Calculated properties

We ran GFN1-xTB (tight binding) on tetragonal ordered Ga0.5Al0.5P (P-4m2) and found that its mean atomic volume is 21.9 A^3/atom.
When monoclinic InGaAlAs3 (Cm) is calculated with GGA-PBEsol, the formation energy from the elements is -0.31 eV/atom.
When a sheet of InS is calculated with GGA-PBE, the electron effective mass m* is 0.25 m_e.
When tetragonal Sc2GaAlN4 (I4/mmm) is calculated with r²SCAN, the theoretical energy band gap is 0.94 eV.
When hexagonal molybdenum(IV) telluride (+1% uniaxial strain along [11-20]) is calculated with rev-vdW-DF2, the mean atomic volume is 25.5 A^3/atom. Experimentally, unstrained MoTe2 (P63/mmc) has a volume of 24.96 Å³/atom (diffraction).
We ran GGA-PBEsol on cubic CuNi3 (Pm-3m) (at 2 GPa) and found that its average electron speed at the Fermi level is 2.689 10⁵ m/s and its largest atomic spin magnetic moment is 0.484 Bohr magnetons.
When Sb (Pm-3m) is calculated with GGA-PBEsol, the mean atomic volume is 29.3 A^3/atom. In experiments on it, the volume is 31.55 Å³/atom (diffraction).
We ran GGA-PBE on orthorhombic Fe2CoPt (Amm2) (-1.5% uniaxial strain along [001]) and found that its lattice constant a is 7.309 Å, its lattice constant b is 3.785 Å, its c is 11.03 Å, its volumetric mass density is 11.94 g/cc, its average nearest-neighbor distance ⟨d_NN⟩ is 2.533 Å and its shortest bond length from Co to its first coordination sphere is 2.487 Å.
We ran SevenNet-0 (machine-learned potential) on α-Cs3Sb2Cl9 (P321) (at 8 GPa) and found that its mean atomic volume is 25.9 A^3/atom. Experiment gives Cs3Sb2Cl9 (P321) at ambient pressure a volume of 33.68 Å³/atom (diffraction).
When trigonal MgP2H8 (P-3m1) is calculated with GGA-PBEsol (remark: doubtful: it includes the strain energy of another functional's geometry), the formation energy from the elements is 0.33 eV/atom.
When monoclinic Ti4PtSi3 (Pm) (+3% uniaxial strain along [001], other dimensions held) is calculated with GGA-PBE, the theoretical energy band gap is 0.00 eV.
We ran HSE06@PBE on Mg2SSe (R3m) and found that its theoretical minimum vertical band gap is 3.659 eV.
We ran HSE06@PBE on orthorhombic ordered Mg0.5Zn0.5O (Pmn2_1) (-3% uniaxial strain along [010]) and found that its theoretical energy band gap is 3.59 eV. In the lab, Mg0.5Zn0.5O (alloy) shows a band gap of 4.5 eV (film).
We ran DFT-LDA on orthorhombic PbSrCuO3 (Imm2) and found that its mean density of states in a window of roughly ±0.2 eV centred on E_F is 0.123 states/eV per atom.
When rhombohedral SrGa2TiO6 (R32) is calculated with SevenNet-l3i5 (machine-learned potential), the mean atomic volume is 11.3 A^3/atom.
We ran CHGNet 0.3.0+D3(BJ) (machine-learned potential) on monoclinic InAlS3 (Cm) (-2% uniaxial strain along [010]) and found that its strain-induced change in total energy is 1.298 meV per atom and its uniaxial stress (tension positive) is -1.057 GPa.